Computed values

When Heusler AlCu2Zr (Fm-3m) is calculated with r²SCAN, the energy of formation is -0.40 eV per atom.
Measurements on RuS2 (Pa-3) find a formation enthalpy of -206 kJ/mol. When pyrite-type RuS2 (Pa-3) is calculated with revTPSS (remark: doubtful: it includes the strain energy of another functional's geometry), the energy of formation is -0.53 eV per atom.
We ran GGA-PBE on InSn3 (I4/mmm) (remark: doubtful: it includes the strain energy of another functional's geometry) and found that its energy of formation is 0.05 eV per atom.
We ran r²SCAN on TiTaC2 (P4/mmm) and found that its energy of formation is -0.96 eV per atom.
As measured, Pt2Si (I4/mmm) has a formation enthalpy of -213 kJ/mol (298 K). When tetragonal Pt2Si is calculated with GGA-PBE (remark: doubtful: it includes the strain energy of another functional's geometry), the energy of formation is -0.68 eV per atom.
In experiments on MoN (phase not stated), the formation enthalpy is -70 kJ/mol. We ran SevenNet-0 (machine-learned potential) on WC-type MoN (P-6m2) and found that its energy of formation is -0.42 eV per atom.
When MoTa2N3 (P-6) is calculated with rVV10, the energy of formation is -0.84 eV per atom.
When Os2RuTi3 (P-3m1) is calculated with GGA-PBEsol, the energy of formation is -0.73 eV per atom.
When SiC (F-43m) is measured, the formation enthalpy is -0.338 eV/atom (cubic, beta, 298.15 K). We ran GGA-PBEsol on 3C-SiC (F-43m) and found that its energy of formation is -0.27 eV per atom.
When Cu2SiO3 (Cmc2_1) is calculated with r²SCAN (remark: doubtful: it includes the strain energy of another functional's geometry), the energy of formation is -1.65 eV per atom.
We ran DFT-LDA on RbO3F (R3m) (remark: doubtful: it includes the strain energy of another functional's geometry) and found that its energy of formation is -0.51 eV per atom.
When LiSbTe2 (R-3m) is calculated with PET-OMAD-S (machine-learned potential), the energy of formation is -0.44 eV per atom.